Computed values

Compound  Symmetry  Case  Functional  Remark  Result  experiment
InGa4AlP6  No. 156  -  r2SCAN  -  theoretical density 3.966 g/cm^3; mean NN distance 2.379 angstrom; length of lattice vector a 3.895 angstrom; c-axis lattice parameter 19.32 angstrom; average of the 4 shortest interatomic distances from the P site 2.397 angstrom  -
KBaI2Br  No. 123  -  PBEsol  -  theoretical density 3.100 g/cm^3; mean NN distance 3.470 angstrom; length of lattice vector a 6.666 angstrom; c-axis lattice parameter 6.149 angstrom; average of the 6 shortest interatomic distances from the Ba site 3.247 angstrom  -
NbMo  R-3m  -  PBEsol  -  volume 17 A^3/atom  -
merenskyite (palladium ditelluride)  -  -  r2SCAN  -  volume 25 A^3/atom  volume 23.90 Å³/atom (113 K, diffraction)
ordered VS1.5Se0.5  No. 187  +1.5% (0001) biaxial strain  r2SCAN+rVV10  -  density of electronic states g(E) within roughly 0.4 eV on either side of the Fermi level 0.276 states/eV per atom; near-E_F spin polarization -21.06 %; max. atomic spin moment m_s 1.039 μ_B  -
WReS4  No. 164  -  PBE+D3(BJ)  -  length of lattice vector a 3.154 angstrom; c-axis lattice parameter 23.94 angstrom; theoretical density 8.024 g/cm^3; mean NN distance 2.398 angstrom  -
LiFeP  P4/nmm  -  PBEsol  doubtful  c-axis lattice parameter 5.867 angstrom  a = 3.692, c = 6.031 Å (powder X-ray diffraction)
Li2CuBi  No. 225  -  RPBE  without LO-TO splitting  ω_max(Γ) 301 cm⁻¹  -
Ta2W2Ge3Si5  No. 6  -  PET-OMAD-S (machine-learned potential)  -  lowest q = 0 optical phonon frequency ν_opt (minus sign if imaginary) 111.4 cm⁻¹  -
rock-salt rubidium iodide  No. 225  at p = 1.5 GPa  r2SCAN  -  volume 46 A^3/atom  RbI (Fm-3m) at ambient pressure: volume 49.47 Å³/atom (diffraction)
ScTaBO  No. 187  -  TPSS  -  density of electronic states g(E) within roughly 0.2 eV on either side of the Fermi level 0.234 states/eV per atom  -
Ge5SiN8  Pm  +2.25% uniaxial strain along [010], other dimensions held  GLLB-SC  -  calculated band gap 3.5 eV  -